First-principles data

- LaCu2Ga3 (P6/mmm), (10-10) biaxial strain, ε = -1.6%: HSE06 atomic volume 17 Å³/atom
- Nb8Ag (I4/mmm): GFN1-xTB (tight binding) atomic volume 18 Å³/atom
- Y3Ru2Au (P4/mmm), ε_[100] = -1.5%, uniaxial: r2SCAN+rVV10 atomic volume 20 Å³/atom
- RbZn2BO3Cl2 (R32): r2SCAN+D4 atomic volume 21 Å³/atom
- Sc3PtGa3Si2 (P-62m): r2SCAN-L atomic volume 17 Å³/atom
- PdCd2Ga (Fmmm): r2SCAN atomic volume 18 Å³/atom
- LaCdSi (P63/mmc): PET-OMat-S (machine-learned potential) atomic volume 25 Å³/atom
- SeOF2 (Pca21): r2SCAN+D4 atomic volume 16 Å³/atom; vs observed: volume 16.44 Å³/atom (diffraction)
- TiFe4Au (F-43m): EAM (force field) atomic volume 13 Å³/atom
- SiTeS4 (P2/m): rev-vdW-DF2 atomic volume 22 Å³/atom
- Ga3AlAs2Sb2 (R3m): LDA atomic volume 25 Å³/atom
- In6P3AsSb2 (P3m1): GAM atomic volume 31 Å³/atom
- L10 FePt, at 12 GPa: MEAM (force field) atomic volume 13 Å³/atom; vs observed: FePt (P4/mmm) at ambient pressure: volume 13.70 Å³/atom (diffraction)
- La2NiCu3 (Pmm2): r2SCAN atomic volume 20 Å³/atom
- InAl2N3 (P-3m1), ε_[1-100] = +2%, uniaxial: PBEsol atomic volume 10 Å³/atom
- Cu2Al2SeSTe2 (C2), +1.5% uniaxial strain along [010]: PBEsol atomic volume 23 Å³/atom
- NaInO2 (R3m): MACE-MPA-0 (machine-learned potential) atomic volume 13 Å³/atom
- TlCuHfSe3 (Cmcm): optB88-vdW atomic volume 24 Å³/atom
- CsC2N2Br (R-3m): PET-MAD-S 1.6 (machine-learned potential) atomic volume 32 Å³/atom
- zinc-blende CdSe (F-43m), -3% biaxial strain in the (111) plane: LDA atomic volume 26 Å³/atom; vs observed: unstrained CdSe (P63mc): volume 28.05 Å³/atom (diffraction)
- Mg2TaCu (I4/mmm): BLYP atomic volume 18 Å³/atom
- HfAgCu (P4/nmm): TM atomic volume 16 Å³/atom
- YAuAgMg (F-43m): PBEsol atomic volume 20 Å³/atom
- Ag2CaPbBr6 (R3): r2SCAN atomic volume 31 Å³/atom